Simulation summary

## NbGdO₄ in I4₁/a, tetragonal, (001) facet, 5.5 Å thick film
PBEsol+SOC results
conduction band minimum below the vacuum level: 4.18 eV

## GaBa₃O₅ in I4/mcm, tetragonal, neutral gallium vacancy (V(Ga)), 36-atom cell, chemical potentials of the pure elements
OFR2 results
remark: doubtful: it includes the strain energy of another functional's geometry
ΔEf: 5.55 eV

## W₂TaS₅Se in Cm, monoclinic, substitutional phosphorus impurity at the sulfur site (P(S)) (site 3 of 3), 20% P doping
HSE12s results
density of states N(E) averaged over approximately EF ± 0.4 eV: 0.429 states/eV per atom

## BaUSi2O8 in Cmcm, neutral Si interstitial, 24-atom cell
BLYP+U+D3(BJ)-ATM results
remark: doubtful
total spin moment ms of the cell: 2 μ_B

## SnCuSb in P3m1, trigonal
PBEsol results
lowest optical phonon frequency at Γ (imaginary shown as negative): 95.65 cm^-1

## Sn₂Al₂Ba in I4/mmm, tetragonal
PBEsol results
unit-cell parameter a: 4.656 Å
lattice parameter c: 12.39 Å

## ZnCoZrSc in F4̄3m, cubic, substitutional hafnium impurity at the zirconium site (Hf(Zr)), 12.5% Hf doping
PBEsol results
density of states N(E) averaged over approximately EF ± 0.4 eV: 0.786 states/eV per atom
total spin moment ms of the cell: 0.090 μ_B
largest local magnetic moment (spin contribution): 0.465 μ_B

## Sn₃V₂S₁₀ in C2/m, monoclinic, isolated sheet, 1-layer
HSE03 results
remark: doubtful: the cells may be in different spin or electronic states, so their differences needn't come from the stated change
valence band maximum below the vacuum level: 6.48 eV

## 3R-CuYO₂, substitutional bismuth impurity at the copper site (Bi(Cu)), 1-in-13 replacement
PBEsol results
remark: doubtful: two programs disagree under PBEsol
largest local magnetic moment (spin contribution): 0.232 μ_B

## PtPdGe in I4̄m2, tetragonal, (100) facet, 6.0 Å thick film
rVV10 results
remark: doubtful: the k-mesh, or the interpolation on it, may be too coarse
vacuum work function: 4.86 eV

## ZnNi₂Mn in Fm3̄m, cubic, (110) facet, 4.0 Å thick film
PBEsol+DMFT results
largest lasting magnetic moment of any d shell in the paramagnetic regime: 3.894 μ_B
max. instantaneous d moment: 3.971 μ_B

## ZnNi₂Mo, (110)-oriented slab, with a thickness of about 7 Å
LDA results
density of states N(E) averaged over approximately EF ± 0.2 eV: 0.712 states/eV per atom

## Ti3MoPt in Cmcm, (001) surface, 6.6 Å film
PBEsol results
surface energy per unit area: 2.39 J/m2

## Cu3In2 in P-3m1, (0001) surface, 5.4 Å film
vdW-DF3-opt1 results
calculated electronic band gap: 0.00 eV

## NaAlI4 in I-4, (100) surface, 17.8 Å film
r2SCAN results
valence band maximum below the vacuum level: 6.79 eV

## Bi₃Sn₃Cu₅Au in P3m1, trigonal, neutral tin vacancy (V(Sn)) (site 2 of 3), 36-atom cell, chemical potentials of the pure elements
PBEsol results
ΔEf: 1.62 eV

## Ti₄As₃ in I4̄3d, cubic, neutral native arsenic interstitial (Asᵢ), 28-atom supercell
rMS-RPBEl results
density of states N(E) averaged over approximately EF ± 0.4 eV: 0.705 states/eV per atom

## Co₃Ru in P6̄m2, hexagonal, (112̄0) facet, 7.7 Å thick film
LDA results
remark: doubtful: it includes the strain energy of another functional's geometry
surface energy per unit area: 3.24 J/m2

## Mg₈Sb₃AsN₂ in Amm2, orthorhombic
r2SCAN+D4 results
remark: doubtful: it includes the strain energy of another functional's geometry
energy of mixing ΔE_mix (reference states: Mg₄Sb₂N and Mg₄As₂N, both in space group I4/mmm): 11.59 meV atom⁻¹

## Zn2SiO4 in I-42m
r2SCAN results
cell volume per atom: 12.3 Å³ per atom
experiment: Zn2SiO4 (R-3): volume 12.46 Å³/atom (diffraction)

## CuAgLa₂ in Pmn2₁, orthorhombic
SevenNet-0 (machine-learned potential) results
remark: doubtful: it relaxed to a cell whose proportions differ from the given one's by over 8%
incompressibility: 47 GPa

## Fe5B2 in Cmmm, (100) surface, 5.8 Å film
HSE06 results
net magnetization: 2.06 Bohr magnetons per atom

## Sn₃Si₄C₃ in P1, triclinic, substitutional boron impurity at the carbon site (B(C)) (site 3 of 3), 1-in-9 replacement
r2SCAN results
density of states N(E) averaged over approximately EF ± 0.4 eV: 0.115 states/eV per atom

## RuCoSrGe₂ in I4̄m2, tetragonal, substitutional iridium impurity at the cobalt site (Ir(Co)), 1-in-5 replacement
HSE06 results
substitution energy: -1.62 eV

## Bi₂AuPd₃Sb₆ in R3̄, rhombohedral, neutral bismuth antisite on the gold site (Bi(Au)), 48-atom cell, chemical potentials of the pure elements
SCAN+rVV10 results
remark: doubtful: it includes the strain energy of another functional's geometry
ΔEf: 0.92 eV

## Rh₅Mo₃ in Amm2, orthorhombic, neutral rhodium vacancy (V(Rh)) (site 2 of 3), 32-site supercell, μ_Rh at the Rh-rich limit
HSE06 results
remark: doubtful: it includes the strain energy of another functional's geometry
ΔEf: 3.18 eV

## Au₄Pd₄PtBa₃ in P2, monoclinic
r2SCAN results
density of states N(E) averaged over approximately EF ± 0.4 eV: 0.292 states/eV per atom

## Tl₂BeGeTe₄ in I4̄2m, tetragonal, (001) facet, 6.5 Å thick film
HSE06 results
nearest-neighbor distance averaged over all atoms: 2.752 Å
film thickness measured between the outermost atomic centers: 6.507 Å
shortest nearest-neighbor distance: 2.403 Å

## ZnCuScMg in F4̄3m, cubic, (110) facet, 9.0 Å thick film
HSE06 results
remark: doubtful
density of states N(E) averaged over approximately EF ± 0.2 eV: 0.388 states/eV per atom

## Sc₂CSe in R3m, rhombohedral
HSE06 results
calculated Eg (direct): 1.515 eV

## NiCo₅PdMn in Amm2, orthorhombic
r2SCAN results
cell volume per atom: 11.8 Å³ per atom

## MgCa₅S₆ in C2/m, monoclinic
HSE12s results
calculated electronic band gap: 3.61 eV